When K2BrCl5 in P-1 is calculated with r²SCAN+rVV10, the density is 2.48 g/cm^3 and the cohesive energy of the solid is 2.48 eV/atom.
When LaCoSi2 in Cmcm is calculated with r²SCAN, the density is 5.89 g/cm^3, the signed distance to the hull of all other phases (positive above) is 26 meV atom⁻¹, the cohesive energy of the solid is 5.17 eV/atom and the D(EF) is 0.54 per eV per atom.
We ran GGA-PBE on LiMgPd2Sb2 in P-4m2 and found that its density is 6.51 g/cm^3, its signed distance to the hull of all other phases (positive above) is 22 meV atom⁻¹, its cohesive energy of the solid is 3.23 eV/atom and its D(EF) is 0.50 per eV per atom.
When RbNb4O5F in P4/mmm is calculated with r²SCAN, the λ × mean-squared phonon energy is 294 meV² and the α²F-weighted log-average phonon energy from r2SCAN is 29.8 meV.
We ran r²SCAN on LuPb2 in P6_222 and found that its formation energy per atom is -0.27 eV/atom.
We ran r²SCAN+rVV10, for the best-conducting or the mean polarisation on Nb3CAs2 in P6_3/mmc (wavelength: 633, thickness: 10) (remark: above a zero of ε1 at 0.54 eV that is too damped to count) and found that its Epl of the lowest plasmon mode (best-conducting or average polarization) is 21.42 eV.
We ran phonons alone in PBEsol, at 300 K on Ni3InGa2 in P6/mmm and found that its electron λ_mfp(300 K) is 12.6 nm.
We ran r²SCAN on TiFe3 in Fm-3m and found that its current spin polarization is -11 %, its lowest Drude plasma frequency in any crystal direction is 4.72 eV, its maximum plasma frequency over all directions is 4.72 eV, its bulk resistivity times mean free path, ρ0λ is 10.3 10⁻¹⁶ Ω m², its ρ0λ along the optimal transport axis is 10.3 10⁻¹⁶ Ω m² and its resistivity × electron MFP, worst axis is 10.3 10⁻¹⁶ Ω m².
We ran r²SCAN+rVV10 on ThZrCl8 in C2 and found that its density is 3.75 g/cm^3 and its cohesive energy of the solid is 4.59 eV/atom.
When KCu3S2 in P-3m1 is calculated with HSE06, the calculated band gap Eg is 2.61 eV. In the lab, KCu3S2 (C2/m) shows a band gap of 1.46 eV (powder, UV-vis absorption).
When Na5(HPO4)(PO4) in Pm is calculated with r²SCAN, the calculated minimum vertical gap between the valence and conduction bands is 4.37 eV.
We ran r²SCAN on YbOs2P2 in I4/mmm and found that its average volume per atom is 15.7 Å3/atom.
When cesium dihydrogen phosphate (CsH2PO4) in Fdd2 is calculated with r²SCAN+rVV10, the net magnetic moment μ is 0.00 μB per atom.
When KSr2NF2 in P-3m1 is calculated with HSE06, the calculated band gap Eg is 2.41 eV.
We ran r²SCAN, harmonic on CsCaAuHg3 in P3m1 and found that its lowest Γ-point optical phonon frequency (r2SCAN, negative if imaginary) is 36 cm^-1, its r2SCAN maximum zone-center phonon frequency without the nonanalytic correction is 137 cm^-1, its DFT (r2SCAN) frequency of the lowest-lying period-doubling lattice mode (imaginary taken as negative) is 13 cm^-1, its frequency of the most unstable phonon mode from r2SCAN (negative, or 0 if all modes are stable) is 0 cm^-1, its highest lattice vibrational frequency from the r2SCAN meta-GGA is 150 cm^-1 and its r²SCAN mean phonon frequency is 69 cm^-1.
When RaBiO2Br in C2/m is calculated with r²SCAN+rVV10, the density is 7.56 g/cm^3, the signed distance to the hull of all other phases (positive above) is 38 meV atom⁻¹ and the cohesive energy of the solid is 4.37 eV/atom.
When Cu3VTe3Se in R3m is calculated with r²SCAN, the high-frequency dielectric constant ε∞ is 9.58, the wavenumber of the lowest optical phonon at the Γ point is 64 cm^-1 and the maximum phonon frequency ω_max is 331 cm^-1.
When zirconium diselenide (ZrSe2) in R-3m is calculated with r²SCAN+D4, the density is 5.15 g/cm^3 and the signed distance to the hull of all other phases (positive above) is 8 meV atom⁻¹. Experimentally, ZrSe2 (P-3m1) has a density of 5.47 g/cm³.
When HfGe2Te5 in Cmcm is calculated with r²SCAN+rVV10, the electron effective mass is 0.68 mₑ.
When La3Pt in Pnma is calculated with r²SCAN, the density is 7.89 g/cm^3, the signed distance to the hull of all other phases (positive above) is 9 meV atom⁻¹, the cohesive energy of the solid is 5.06 eV/atom and the D(EF) is 0.85 per eV per atom.
When Zr2SiAsTe2 in P-4m2 is calculated with GGA-PBEsol, the resistivity of a square wire of width 8 nm at 300 K is 30.2 micro-ohm cm.
We ran r²SCAN on YMo2Si2C in P4/mmm and found that its calculated band gap Eg is 0.00 eV.
We ran r²SCAN on Ba3O2(O2) in I4/mmm and found that its electron DOS mass is 0.96 mₑ, its lightest principal electron mass is 0.44 mₑ, its heaviest principal electron mass is 7.26 mₑ, its energy separation to the next conduction band at the CBM is 1.17 eV, its DOS effective mass md* for holes is 4.48 mₑ and its effective hole mass mh* along the direction of smallest mass is 0.71 mₑ.
We ran time-dependent LDA on Tc5Pt4B3 in P3m1 and found that its TDDFT principal electron energy-loss peak position is 29.0 eV.